Calculations on gaseous FNO2 (name: nitryl fluoride) with binary-encounter-Bethe (BEB) theory on Hartree-Fock orbitals with an ωB97M-V threshold (remark: not checked against measurements) yield a total electron ionization cross section at 15 eV of 0.0587 Å², a total electron ionization cross section at 20 eV of 0.516 Å², a total electron ionization cross section at 30 eV of 1.81 Å², a total electron ionization cross section at 50 eV of 3.47 Å², a total electron ionization cross section at 70 eV of 4.23 Å² and a total electron ionization cross section at 100 eV of 4.62 Å². With r2SCAN-D4//ωB97X-D3(BJ), we obtain for the gas-phase dissociative ionization e⁻ + InH(OEt) → In(OEt) + H⁺ + 2 e⁻ (remark: not checked against measurements) an E_th (thermochemical, 0 K) of 14.63 eV. Calculations on a free pair of neutral sodium and copper atoms (lowest electronic state found, interaction energy divided by the bare nuclear Coulomb repulsion) with scalar-relativistic r2SCAN (remark: not checked against measurements) yield a screening function φ(1.6 Å) of 0.000828, a screening function φ(1.8 Å) of 7.98e-05, a screening function φ(2 Å) of -0.000383 and a screening function φ(2.2 Å) of -0.000671. Calculations on the gas-phase reaction TaH₂Cl₂⁻ → TaH₂Cl + Cl⁻ with ωB97M-V//ωB97X-D3(BJ) (remark: not checked against measurements) yield an energy of dissociation at 0 K of 2.88 eV. With r2SCAN+rVV10//rev-vdW-DF2, we obtain for IrSi(011) surface in #62 (outer planes as cut: Si2/Si2/Ir2/Ir2 at depths of 0.0/1.1/1.9/2.1 Å, axes: 5.6 × 3.3 × 6.3 Å) (remark: not checked against measurements) a vacuum work function of 4.7 eV. As measured, IrSi (Pnma) has a work function of 5.08 eV (photoemission in UHV). Calculations on the etch step (*O)3Si(OH) + HF(g) → (*O)2SiF(OH) + *OH (HF breaking the Si-O back bond, with a neighbouring group of the surface as the proton's relay) on amorphous SiO₂ with an OH coverage of 4.1 nm⁻² (Si site, starting Si-O bonds (Å): 1.59, 1.61, 1.64, 1.65, cell 1.45 nm²) with r2SCAN+rVV10 (remark: one patch of a glass that a learned potential made; one site of one small amorphous model; the surface is metastable, as it has a lower form) yield a lower limit of the imaginary vibrational frequency at the transition state of 217 1/cm. Calculations on tetragonal P42/nmc HfO₂ co-doped with Gd on 3.12% of cation sites and F on 1.56% of anion sites (σ = 0, single SQS configuration, Hf₃₁GdO₆₃F) with HSE06 on r2SCAN+rVV10 geometries (remark: not checked against measurements; 4f levels left out) yield a calculated band gap (counting any defect levels) of 6.3 eV. Calculations on the transformation of NH₂OH plus Si(NH₂)₃(NHSiH₃) into Si(NH₂)₃(ONH₂) plus SiH₃(NH₂) under aqueous conditions (1 molar in pure water, molecules treated as undissociated, explicit solvent omitted) with ωB97M-V/SMD//B3LYP-D4 (remark: checked against only a few measurements) yield a ΔG_rxn at 25 °C of -27.7 kJ mol⁻¹ and an electronic energy difference ΔE_el (products minus reactants) of -19.6 kJ mol⁻¹. With optB88-vdW//rev-vdW-DF2, we obtain for the surface reaction NH* + O* → OH* + N* on the Cu(111) surface (remark: the same calculation in rev-vdW-DF2 missed its lab check) a ΔE‡ from the separately adsorbed reactants of 1.55 eV. Calculations on a surface W atom (bonded to H and 10 W; level with the adsorbate-free surface's top heavy atom; one of 3 alike) beside reacted Zr(NMe2)4 (split into C8H23N4Zr (on W) and H (on W)) on bare W(110) (coverage 0.88 per nm²) with r2SCAN ΔSCF on r2SCAN+rVV10 geometries (remark: its lab check passed, but had no case like this; other products may be lower) yield a W 4f7/2 core-level binding energy (CLBE, Fermi-level reference, aligned to one measured peak) of 31.15 eV, a W 4f7/2 binding energy shift relative to the substrate peak of -0.24 eV, an initial-state component of the W 4f7/2 binding energy shift with respect to the substrate line of -0.06 eV and a relaxation contribution to the W 4f7/2 chemical shift with respect to the substrate peak of -0.18 eV. With DD-r2SCAN, we obtain for a Na atom occupying a Hf lattice site in baddeleyite-type HfO₂ (overall spin moment 1 μB when the defect charge is 0, 0 μB when it is -1, metastable arrangement when it is -1) (remark: one vibration describes it poorly; the host also self-traps holes; from an extrapolated curve; such barriers missed their lab check, and real ones can be far lower) a classical hole trapping barrier from configuration-coordinate potential energy curves, defect charge -1 before capture of 0.08 eV. Calculations on H2 adsorbed on Rh(111) precovered with 1.3 (Cp) per nm² (1.57 nm² cell) with rev-vdW-DF2 (remark: this method missed its lab check on clean surfaces; it may split as it lands; the clean surface's cell may differ in width) yield a ΔΔE_ads vs. clean surface (positive = weaker binding) of 0.06 eV.